Simulation summary

When monoclinic Hf3BSe3 (010) (P21/m, monoclinic) (8.9 Å slab) is calculated with r²SCAN, the mean density of states in a window of roughly ±0.2 eV centred on E_F is 0.309 states/eV per atom.
We ran r²SCAN+SOC on neutral interstitial N in tetragonal ZrTa2Nb3 (P4/mmm, tetragonal) (24-atom cell, chemical potentials of the pure elements) (remark: doubtful: it includes the strain energy of another functional's geometry) and found that its ΔE_f is -3.68 eV.
When a neutral Te-on-Hg antisite defect (site 3 of 3) in monoclinic MgCd3Hg3Te7 (Cm, monoclinic) (42-atom cell, chemical potentials of the pure elements) is calculated with GGA-PBEsol, the ΔE_f is 1.50 eV.
When Ge substituting for Hg in Cu2HgSnTe4 (I-42m) (1 in 4) is calculated with rev-vdW-DF2, the calculated gap between the highest occupied and lowest unoccupied levels is 0.000 eV.
When a (110) film of Ti5Ru3 (thickness: approx. 9 Å) is calculated with HSE, the mean density of states in a window of roughly ±0.2 eV centred on E_F is 0.446 states/eV per atom.
When Mn at the Fe position in hexagonal FeCoAs (P-62m, hexagonal) (1 in every 9 substituted) is calculated with PET-OMat-S (machine-learned potential), the energy of substitution is -0.43 eV.
We ran optPBE-vdW on Ni at the Zn position in lithium niobate-type ZnGeO3 (1 in every 8 substituted) and found that its calculated widest DOS gap near the Fermi level E_F is 1.018 eV and its calculated gap between the highest occupied and lowest unoccupied levels is 1.018 eV.
When RhPdBi4 (P4/mmm) is calculated with BEEF-vdW, the mean density of states in a window of roughly ±0.4 eV centred on E_F is 0.477 states/eV per atom.
When tetragonal CaPd4In2 (100) (P42/mnm, tetragonal) (11.7 Å slab) is calculated with TASK, the mean density of states in a window of roughly ±0.2 eV centred on E_F is 0.329 states/eV per atom.
When orthorhombic LaFeSi2 (100) (Cmcm, orthorhombic) (6.2 Å slab) is calculated with HSE, the work function Φ is 3.80 eV.
When a neutral Mg vacancy defect (site 2 of 5) in trigonal Mg5Zn3O8 (P3m1, trigonal) (48-atom host supercell) is calculated with MS2, the total spin moment per cell is 2 μ_B and the highest spin moment of any atom is 0.237 μ_B.
When Se at the Br position (site 1 of 4) in orthorhombic CsTlBr4 (P212121, orthorhombic) (x_Se = 6.25%) is calculated with r²SCAN, the mean distance between the dopant and the closest atom is 2.564 Å and the atomic volume change ΔΩ/Ω_0 is 1.332 %.
When the (100) surface of LiSrBi (Pnma) (4.0 Å film) is calculated with HSEsol, the EA is 1.73 eV.
When Y5Ge3 (P63/mcm) is calculated with LDA, the mean density of states in a window of roughly ±0.4 eV centred on E_F is 0.666 states/eV per atom.
We ran GGA-PBEsol on Y at the La position in cubic LaPdSi (P213, cubic) (1 in every 8 substituted) and found that its energy of substitution is 0.02 eV.
We ran GGA-PBEsol on Se substituting for C in Ti3AlC (R-3m) (1 in 7) and found that its energy of substitution is 2.89 eV.
We ran HISS on a sheet of monoclinic Sn2PtS5Se (Cm, monoclinic) (1-layer-thick film) (remark: doubtful) and found that its valence band maximum below the vacuum level is 7.24 eV.
When orthorhombic BaAu2SiSe4 (001) (I222, orthorhombic) (12.4 Å slab) is calculated with r²SCAN+rVV10, the valence band maximum below the vacuum level is 5.42 eV.
We ran SCAN0 on Sb2SnTe4Se (P1) (remark: doubtful: it includes the strain energy of another functional's geometry) and found that its enthalpy of mixing ΔH_mix from the P1 end members Sb2SnSe5 and Sb2SnTe5 is -4.655 meV per atom.
When hexagonal MoAl5 (P6322, hexagonal) is calculated with r²SCAN, the cell parameter a is 4.871 Å and the cell parameter along the c axis is 8.836 Å. Measurements on MoAl5 (P6322) find a = 4.912, c = 8.86 Å (diffraction).
When Sb substituting for Sn in SnTe2 (I4/mmm) (1 in 10) is calculated with r²SCAN+rVV10, the cell parameter a is 4.380 Å, the cell parameter along the c axis is 19.84 Å, the average nearest-neighbor distance at the 5-coordinate dopant site is 3.025 Å and the atomic volume change ΔΩ/Ω_0 is 0.142 %.
When a neutral Pt-on-Ge antisite (site 2 of 3) in Ba2Pt3CuGe4 (P-4m2) (30-atom cell) is calculated with r²SCAN+SOC, the mean density of states in a window of roughly ±0.4 eV centred on E_F is 0.511 states/eV per atom.
When orthorhombic MnFe4Ni (Amm2, orthorhombic) is calculated with MEAM (force field), the isotropic shear modulus μ (Hill approximation) is 67.66 GPa, the VRH-averaged elastic modulus E is 178.7 GPa, the isotropic Poisson ratio (VRH) is 0.321, the polycrystalline longitudinal elastic wave velocity v_l is 5.692 km s⁻¹, the aggregate shear-wave velocity V_S is 2.924 km s⁻¹ and the θ_D from the mean sound velocity is 428.4 K.
When monoclinic Cs4Co2Se3SF2 (Cm, monoclinic) is calculated with GGA-PBEsol, the isotropic shear modulus μ (Hill approximation) is 26.61 GPa, the VRH-averaged elastic modulus E is 67.91 GPa, the maximum zone-centre vibrational frequency of the computational cell is 296.8 cm-1, the enthalpy of mixing ΔH_mix from the P-3m1 end members Cs2CoS2F and Cs2CoSe2F is 3.851 meV per atom, the isotropic Poisson ratio (VRH) is 0.276 and the polycrystalline longitudinal elastic wave velocity v_l is 3.853 km s⁻¹.
When orthorhombic Pt5Cu (010) (Cmmm, orthorhombic) (11.6 Å slab) is calculated with BEEF-vdW, the calculated band-gap energy is 0.00 eV.
When the (100) surface of CaNbO3 (Pnma) (8.5 Å film) is calculated with r²SCAN, the work function Φ is 2.86 eV.
When tetragonal U2PtC2 (I4/mmm, tetragonal) is calculated with LDA, the magnetization M is 0.43 μB per atom.
We ran HSE12s on the (110) surface of TaMoN (P4/nmm) (10.8 Å film) and found that its mean density of states in a window of roughly ±0.2 eV centred on E_F is 0.295 states/eV per atom.
When the (010) surface of ScZr5Rh6 (Cmmm) (20.7 Å film) is calculated with GGA-PBEsol, the mean density of states in a window of roughly ±0.2 eV centred on E_F is 0.774 states/eV per atom.
When triclinic Ti4Al7Ge (P-1, triclinic) (dopants on nearby sites) is calculated with vdW-DF3-opt1 (remark: doubtful: it includes the strain energy of another functional's geometry), the pair interaction energy E_int (negative values indicate attraction) is 0.197 eV.
When TaNb4VC3 (P3m1) is calculated with HSE, the mean density of states in a window of roughly ±0.4 eV centred on E_F is 0.282 states/eV per atom.
When Sb at the Ge position (site 8 of 11) in monoclinic Ge11Si5 (Cm, monoclinic) (1 in every 33 substituted) is calculated with BEEF-vdW (remark: doubtful: it includes the strain energy of another functional's geometry), the energy of substitution is 1.11 eV.